DFT results

AmGa2Se4 in #66 by r²SCAN+rVV10 -> volume per atom 25.6 Å^3/atom
PrHF10B2 in #11 by DFT-r2SCAN -> volume per atom 12.3 Å^3/atom
In2Mg6Sr in #123 by DFT-r2SCAN -> volume per atom 25.8 Å^3/atom
Sr4AsPCl2 in #10 by r²SCAN+rVV10 -> volume per atom 30.1 Å^3/atom
La4IrIn2 in C2/m by DFT-r2SCAN -> volume per atom 31.8 Å^3/atom
Pd5P2 in C2/c by DFT-r2SCAN -> volume per atom 14.9 Å^3/atom
TlAgBe2F6 in C2/c by DFT-r2SCAN -> volume per atom 14.1 Å^3/atom
Pt(NH3)2Cl2 in P4/mnc by r²SCAN+rVV10 -> volume per atom 11.5 Å^3/atom; vs experiment: volume = 11.83 Å³/atom (293 K, diffraction)
La6Ge2Se3S in C2/m by r²SCAN+rVV10 -> volume per atom 28.7 Å^3/atom
In2IrLa6 in #189 by DFT-r2SCAN -> volume per atom 32.1 Å^3/atom
Na3AmF8 in I4/mmm by DFT-r2SCAN -> volume per atom 12.9 Å^3/atom
Dy2KCl7 in #14 by r²SCAN+rVV10 -> volume per atom 26.6 Å^3/atom; vs experiment: volume = 27.66 Å³/atom (diffraction)
Sn2Pd9Y in #123 by DFT-r2SCAN -> volume per atom 16.4 Å^3/atom
Ni4NbMg in #216 by DFT-r2SCAN -> volume per atom 12.6 Å^3/atom
GdVO4 in I41/a by DFT-r2SCAN -> volume per atom 12.2 Å^3/atom; vs experiment: GdVO4 (I41/amd): volume = 13.63 Å³/atom (diffraction)
Rb3MnCr2Cl9 in P-3m1 by r²SCAN+U+rVV10 -> volume per atom 24.7 Å^3/atom